DFT results

cubic Laves phase ZrNi2 by mBEEF => cell volume per atom 13.6 Å³/atom [measured: volume = 13.78 Å³/atom (diffraction)]
Sr2Cu3S2O3 in No. 44 by MACE-MPA-0 (machine-learned potential) => cell volume per atom 16.1 Å³/atom
Cs2Hg2Br2ICl3 in No. 6 by HSE (remark: doubtful: it relaxed to a cell whose proportions differ from the given one's by over 8%) => cell volume per atom 45.0 Å³/atom
CaScMg4Cu4 in P-1 by BEEF-vdW => cell volume per atom 20.6 Å³/atom